Computed values

PBEsol+DMFT predicts that tetragonal CoPt4 (I4/mmm, no. 139) has a largest long-lived d-shell local moment in the paramagnetic state of 1.492 μ_B and an instantaneous d-shell moment (maximum over sites) of 1.881 μ_B.
r2SCAN+D3(BJ)-ATM gives the (100) surface plane of tetragonal ZrVSb (I4/mmm, no. 139) (t_film = 8.0 Å) an E_vac − E_F of 4.2 eV.
DFT-r2SCAN predicts that orthorhombic HfAgAu7 (Fmm2, no. 42) has a mass per unit volume of 17.16 g cm⁻³, an average nearest-neighbour interatomic distance of 2.873 angstrom, a unit-cell edge length a of 4.119 angstrom, a b of 12.41 angstrom, a lattice constant c of 12.61 angstrom and an average distance from Au to its 12 nearest neighbors of 2.945 angstrom.
PET-OMat-S (machine-learned potential) gives a neutral zirconium vacancy (V_Zr) (next to 3 Mg and 9 Zr) in hexagonal Mg3Zr4 (P6_3/m, no. 176) (28-atom supercell, Zr-rich conditions) a defect formation enthalpy ΔH_f of 1.9 eV.
DFT-PBEsol gives a neutral titanium vacancy (V_Ti) in hexagonal Ti2Nb3CN4 (P-6m2, no. 187) (40-atom host supercell, chemical potentials taken from the elemental phases) a defect formation enthalpy ΔH_f of 3.9 eV.
DFT-r2SCAN predicts that neutral oxygen at an interstitial site (O_i) in tetragonal ScPd6Sb (P4/mmm, no. 123) (32-atom supercell) has a maximum host-atom displacement Δr_max of 0.337 angstrom.
r2SCAN+SOC predicts that hafnium replacing calcium (Hf_Ca) in orthorhombic dicalcium cuprate (Immm, no. 71) (sublattice concentration 1/10) has a density of states N(E) averaged over approximately E_F ± 0.4 eV of 0.214 states/eV per atom.
DFT-r2SCAN predicts that the (100) surface plane of orthorhombic KAuSe (Cmcm, no. 63) (t_film = 9.7 Å) has a surface energy σ of 0.2 J/m^2.
HSE06+D3(BJ) predicts that a neutral S vacancy (next to 2 Sn and 1 V) in VSnS4 (P2/c) (24-atom cell, from the pure elements) (remark: doubtful: it includes the strain energy of another functional's geometry) has a defect formation enthalpy ΔH_f of 0.0 eV.
GFN1-xTB (tight binding) gives phosphorus replacing silicon (P_Si) (site 2 of 9) in orthorhombic GeSi9C2 (Pmm2, no. 25) (sublattice concentration 1/36) a density of states N(E) averaged over approximately E_F ± 0.4 eV of 0.153 states/eV per atom.
DFT-HSE06 predicts that monoclinic Ag4Cu4PO5 (C2, no. 5) (small pair separation) (remark: doubtful: it includes the strain energy of another functional's geometry) has an energy change ΔE on forming the pair from isolated defects of -9.221 eV.
DFT-HSE06 predicts that lead replacing sodium (Pb_Na) in rhombohedral sodium metathioborate (R-3c, no. 167) (with 8.33% lead) has a calculated largest spacing between adjacent energy levels near the Fermi level of 2.901 eV, a net magnetic moment of the simulation cell (spin only) of 1 μ_B and a maximum local spin moment of 0.080 μ_B.
DFT-HSE06 predicts that a neutral nickel vacancy (V_Ni) (next to 8 Al, 4 Ni and 2 Ru) in tetragonal Ti2Ru3Ni2Al3 (P4mm, no. 99) (40-atom host supercell, chemical potentials taken from the elemental phases) (remark: doubtful: it includes the strain energy of another functional's geometry) has a defect formation enthalpy ΔH_f of 1.9 eV.
rev-vdW-DF2 gives a neutral molybdenum vacancy (V_Mo) (next to 6 Se) in rhombohedral Mo2Se3Te (R3m, no. 160) (24-atom host supercell, chemical potentials taken from the elemental phases) a defect formation enthalpy ΔH_f of 5.0 eV.
DFT-PBEsol predicts that the (10-10) surface of Li2BaMg2Si2 (R-3m) (5.2 Å film) has an E_vac − E_F of 2.8 eV.
DFT-r2SCAN predicts that a (0001)-oriented film of Pt2Cu (≈13-Å-thick layer) has a calculated bandgap of 0.0 eV.
PET-OMAD-S (machine-learned potential) predicts that tetragonal Hf4TiZn5 (P4/mmm, no. 123) has a C44 of 79.67 GPa, a Poisson's ratio (Voigt–Reuss–Hill average) of 0.348, a polycrystalline longitudinal sound velocity of 4.008 km s⁻¹, a S-wave velocity of the polycrystalline material of 1.935 km s⁻¹ and an elastic-constant Debye temperature T_D of 252.5 K.
PBE0 predicts that monoclinic CdHg5S2Se2Te2 (C2, no. 5) has a calculated bandgap of 0.6 eV.
DFT-r2SCAN predicts that Cu substituting for Mn in Nb3MnS6 (P6322) (1 in 4) has a unit-cell edge length a of 5.824 angstrom, a lattice constant c of 12.47 angstrom, a mean dopant–neighbour distance over the 6 closest atoms of 2.460 angstrom and a relative variation of the volume per atom of -0.738 %.
PBEsol+DMFT gives the (100) surface of HfTi2Si2 (P4/mbm) (6.9 Å film) a calculated bandgap of 0.0 eV.
MGGAC predicts that the (110) surface plane of orthorhombic InGaP2 (Pmc2_1, no. 26) (t_film = 10.3 Å) has an EA of 3.7 eV.
DFT-HSE06 predicts that orthorhombic barium metaniobate (Pbam, no. 55) has a calculated bandgap of 4.1 eV. When BaNb2O6 (C2221) is measured, the band gap is 3.84 eV (powder, diffuse reflectance).
DFT-PBEsol predicts that trigonal CsCaInBr6 (P312, no. 149) (remark: doubtful) has a m_h* (harmonic average over directions) of 2.500 m_e.
DFT-PBEsol predicts that vanadium replacing tantalum in cubic Ta3W5 (Im-3m, no. 229) (sublattice concentration 1/12) has an energy of substitution of 0.2 eV.
rev-vdW-DF2 predicts that the (100) surface of CaScPt2Al (I-4m2) (12.5 Å film) has an E_vac − E_F of 3.5 eV.
r2SCAN+D3(BJ)-ATM gives a neutral zirconium vacancy (V_Zr) in a sheet of ZrSnS4 (36-atom supercell) (remark: doubtful) an EA of 5.1 eV.
DFT-HSE06 gives a substitutional cerium atom (Ce_Mo) in body-centered cubic molybdenum (sublattice concentration 1/32) (remark: doubtful) a density of states N(E) averaged over approximately E_F ± 0.4 eV of 0.466 states/eV per atom.
DFT-r2SCAN gives the (110) surface plane of tetragonal MgZnS2 (I-42d, no. 122) (t_film = 7.8 Å) an EA of 3.0 eV.
DFT-PBEsol predicts that a neutral arsenic vacancy (V_As) (site 1 of 3) in rhombohedral In4Al2P3As3 (R3, no. 146) (24-atom host supercell, chemical potentials taken from the elemental phases) (remark: doubtful) has a defect formation enthalpy ΔH_f of 1.8 eV.
DFT-PBEsol predicts that the (010) surface of GaAlAsSb (Cm) (8.0 Å film) has a density of states N(E) averaged over approximately E_F ± 0.2 eV of 0.441 states/eV per atom.
DFT-HSE06 predicts that orthorhombic TaVO5 (Pnma, no. 62) has a calculated largest spacing between adjacent energy levels near the Fermi level of 3.552 eV and a calculated energy gap between occupied and unoccupied states of 3.552 eV.
rev-vdW-DF2 predicts that the (001) surface plane of pyrite-type GeN2 (Pa-3, no. 205) (t_film = 9.4 Å) has a surface energy σ of 1.9 J/m^2.